Crystal; Space group; System; Theory; Remark; Result; observed
Sr8Sb5Te; I-4; Ca_{Sr} (site 1 of 2), sublattice concentration 1/16; HSE06; doubtful: it includes the strain energy of another functional's geometry; substitution energy 0.18 eV; -
Sn6GeSi5; Pm; -; SG4; -; density of states within about 0.4 eV of the Fermi level 0.095 states/eV per atom; -
PtRbO6I; P312; V_{O}^{×}, calculated in a cell of 27 atoms; HSE06; -; "mean outward shift of the defect site's first shell of neighbours -0.058 Å; largest shift of a host atom 0.152 Å"; -
PdPt3Zr2Si4; P-4m2; Pd_{i}^{×}, calculated in a cell of 40 atoms; r2SCAN; -; density of states within about 0.4 eV of the Fermi level 0.385 states/eV per atom; -
ScZnIn2; P4/mmm; neutral B interstitial, 32-atom cell; GAM; -; density of states within about 0.4 eV of the Fermi level 0.379 states/eV per atom; -
FeNiCu2; P4mm; -; PET-OMat-S (machine-learned potential); without LO-TO splitting; top optical phonon 277 cm-1; -
Gd2Ge2O7 (gadolinium digermanate); C2/m; (110) face, film 11.1 angstroms in thickness; r2SCAN; -; calculated band gap 4.03 eV; -
CoK5SeO2; P4/mmm; V_{O}^{×}, calculated in a cell of 36 atoms; r2SCAN; -; "mean outward shift of the defect site's first shell of neighbours 0.078 Å; largest shift of a host atom 0.098 Å"; -
LaCsTe2; P63/mmc; V_{Te}^{×}, calculated in a cell of 32 atoms; HSE06; doubtful: the moment doesn't fit the electron count, so bands are partly filled on this k-mesh; "calculated widest gap near the Fermi level 1.307 eV; calculated gap between filled and empty levels 0.000 eV; net spin moment of the cell 1.5 μB; largest spin moment on one atom 0.095 μB"; -
Pt7Mg; Fm-3m; -; r2SCAN; -; lattice constant a 7.866 Å; a = 7.824 Å (cubic)
Al2AgCo; P-3m1; -; PET-OMat-S (machine-learned potential); -; lowest optical phonon at the zone centre (negative if imaginary) 75.02 cm⁻¹; -
ScBaAs; P4/nmm; -; r2SCAN+SOC; -; density of states within about 0.2 eV of the Fermi level 0.830 states/eV per atom; -
BiInO3 (bismuth indate); R3c; Tl_{In}, sublattice concentration 1/8; optB88-vdW; doubtful: it includes the strain energy of another functional's geometry; substitution energy 2.44 eV; -
PbSn2P2Se6; P-3; -; PBEsol; -; volume 27.1 Å³/atom; -
BiCaS2Br (010) surface; C2/m; film 6.0 angstroms in thickness; HSE06; -; electron affinity 3.67 eV; -
MoW2NbS8; Imm2; Bi_{W}, sublattice concentration 1/4; HISS; -; density of states within about 0.4 eV of the Fermi level 0.259 states/eV per atom; -
AlGaNP; Cm; Te_{P} (site 2 of 3), sublattice concentration 1/9; r2SCAN+D3(BJ)-ATM; -; "calculated widest gap near the Fermi level 0.267 eV; calculated gap between filled and empty levels 0.000 eV"; -
BeRb4P2 (11-20) surface; R-3m; film 14.4 angstroms in thickness; HSE06; -; electron affinity 1.77 eV; -
Hf3Te2; I4/mmm; sheet, 3 layers; LDA; -; work function 4.24 eV; -
Zr5HfC5; P-1; V_{Zr}^{×} (site 1 of 3), calculated in a cell of 33 atoms; PBEsol; -; density of states within about 0.4 eV of the Fermi level 0.357 states/eV per atom; -
GaNiPdBa (11-20) surface; R3m; film 4.3 angstroms in thickness; r2SCAN; doubtful; density of states within about 0.2 eV of the Fermi level 0.731 states/eV per atom; -
AlN (aluminium nitride); Fm-3m; Se_{Al}, sublattice concentration 1/27; r2SCAN-L; -; "calculated widest gap near the Fermi level 2.908 eV; calculated gap between filled and empty levels 0.000 eV"; undoped AlN (wurtzite, P63mc): band gap = 6.23 eV
YTaO4 (yttrium orthotantalate); Pmn21; -; r2SCAN+rVV10; -; energy of formation -3.39 eV/atom; YTaO4 (M' monoclinic, P2/c): formation enthalpy = -2067 kJ/mol (powder, 298 K, oxide melt solution calorimetry with literature oxide enthalpies)
V2TaSi6; C222; -; HSE06; -; density of states within about 0.4 eV of the Fermi level 0.286 states/eV per atom; -